Simulation summary

crystal; space group; functional; volume [Å³ per atom]; measured
layered perovskite MoO4Sr2; I4/mmm; r²SCAN; 14.2; -
cesium dichlorobromide; Pa-3; r²SCAN; 39.0; -
KDyS2; R-3m; r²SCAN+rVV10; 25.4; volume = 25.68 Å³/atom (294 K, diffraction)
kalistrontite (potassium strontium sulfate); -; r²SCAN; 13.8; -